Computed values

Calculations on tetragonal Ga2SiSe (space group I-42d, no. 122) with LDA yield an elastic-constant Debye temperature TD of 328.0 K.

Calculations on ScZr3Sn2 (space group P-4m2) with PBEsol yield a density of states within about 0.2 eV of the Fermi energy of 0.905 states/eV per atom, a polycrystalline shear modulus in the Voigt-Reuss-Hill approximation of 38.66 GPa, a modulus of elasticity (Hill average) of 102.9 GPa, an elastic stiffness c11 of 121.4 GPa, an elastic stiffness c12 of 89.70 GPa and an elastic stiffness c13 of 73.76 GPa.

Calculations on orthorhombic ordered Ga0.25Al0.75As0.75Sb0.25 (space group Pmm2, no. 25) with GFN1-xTB (tight binding) yield a lowest zone-center optical phonon frequency (negative if imaginary) of -38.52 1/cm.

With PBEsol, we obtain for CoZnSi (space group P21/m) an elastic-constant Debye temperature TD of 464.8 K.

Calculations on tetragonal ordered Cd0.25Hg0.25Zn0.5Se (space group P-42m, no. 111) (+4.5% shear strain between [110] and [001]) with Stillinger-Weber (force field) yield an E_strain of 4.365 meV atom⁻¹ and a shear stress σs of 1.253 GPa.

With OFR2, we obtain for monoclinic BaSrBi2O2Te3 (space group Cm, no. 8) (remark: doubtful) an average electron effective mass of 0.40 m₀.

With r²SCAN+D3(BJ), we obtain for trigonal ordered Zn0.25Cd0.75At2 (space group P-3m1, no. 164) an E_form of -0.75 eV/atom.

With evGW0@PBEsol, we obtain for cubic InNbF6 (space group Fm-3m, no. 225) a computed band-gap energy of 8.13 eV.

With r²SCAN, we obtain for tetragonal CaMgSF2 (space group P4mm, no. 99) an average electron effective mass of 0.45 m₀.

With PBEsol, we obtain for NaYO2 (space group P63/mmc) (-2% uniaxial strain along [11-20]) a cell volume per atom of 13.7 Å³/atom. In the lab, unstrained NaYO2 (C2/c) shows a volume of 13.62 Å³/atom (diffraction).

With HSE12s, we obtain for Rb2NaCaF6 (space group Fm-3m) (at 6 GPa) a computed band-gap energy of 0.00 eV.

Calculations on Cs2NaZnF6 (space group Fm-3m) (at 8 GPa) with LDA (remark: doubtful: the average over energy may be far from the value at the Fermi level itself, and can even change the other way) yield a density of states within about 0.2 eV of the Fermi energy of 1.040 states/eV per atom.

With HSEsol, we obtain for tetragonal RhCu2In (space group P4/mmm, no. 123) a computed band-gap energy of 0.00 eV.

With HSE06, we obtain for rhombohedral ordered ZnSe0.8Te0.2 (space group R3m, no. 160) (remark: without LO-TO splitting) a highest Γ-point phonon frequency of 239 1/cm.

Calculations on MgCdInBi (space group Pmmm) (-2.4% uniaxial strain along [001]) with LDA yield a cell volume per atom of 23.9 Å³/atom.

With r²SCAN-L, we obtain for rhombohedral Sc2Se3 (scandium(III) selenide) (space group R-3, no. 148) an E_form of -1.86 eV/atom.

With HSE06, we obtain for SrMg2P2 (space group P-3m1) (+2.4% uniaxial strain along [0001]) a computed band-gap energy of 2.14 eV.

Calculations on monoclinic ordered Ba1.5Sr0.5ZnAsSb (space group Pm, no. 6) with r²SCAN+SOC yield an E_form of -1.08 eV/atom.

Calculations on monoclinic Bi3SbO2Te4 (space group Cm, no. 8) (on the lattice of Bi3SbO2Se4) with r²SCAN yield a mean distance to the closest neighbouring atom of 2.488 angstrom and an average distance from the Te site to its first coordination shell of 3.184 angstrom.

Calculations on tetragonal Mg2PdH4 (space group I4/mmm, no. 139) with PBEsol yield an elastic stiffness c33 of 188.4 GPa, an elastic stiffness c44 of 41.18 GPa, a Voigt-Reuss-Hill Poisson ratio ν_VRH of 0.270, a longitudinal sound speed in the polycrystalline material of 5.649 km s⁻¹, an isotropic aggregate VS of 3.170 km s⁻¹ and an elastic-constant Debye temperature TD of 506.0 K.

With HISS, we obtain for orthorhombic Ca2PdZn2 (space group Immm, no. 71) a computed band-gap energy of 0.00 eV.

Calculations on cubic Pt7Cu (space group Fm-3m, no. 225) with r²SCAN yield an intrinsic resistivity at 300 K of 10.0 μΩ cm.

Calculations on orthorhombic Sc2TiRh3 (space group Cmmm, no. 65) with r²SCAN yield a calculated density of 7.734 g/cc, a mean distance to the closest neighbouring atom of 2.696 angstrom, a unit cell dimension a of 4.528 angstrom, a unit cell dimension b of 13.55 angstrom, a cell length c of 3.125 angstrom and an average distance from the Rh site to its first coordination shell of 2.885 angstrom.

Calculations on 3R-tungsten disulfide (space group R3m, no. 160) (+2.25% shear strain between [11-20] and [0001]) with r²SCAN+D3(BJ) (remark: without LO-TO splitting) yield a highest Γ-point phonon frequency of 439 1/cm. In the lab, WS2 (P63/mmc) shows a highest zone-centre phonon of 438 cm⁻¹ (at 300 K, by infrared reflectance, on a pressed pellet).